Q: What does PET-OMAD-S (machine-learned potential) give for CdBe4S3Te2 [No. 44]?
A: The formation energy per atom is -0.64 eV/atom.

Q: What does GGA-PBEsol give for lead fluoride (PbF2) [No. 129]?
A: The atomic volume is 15.4 A^3/atom.
Experiment gives PbF2 (Fm-3m) a volume of 17.46 Å³/atom (diffraction).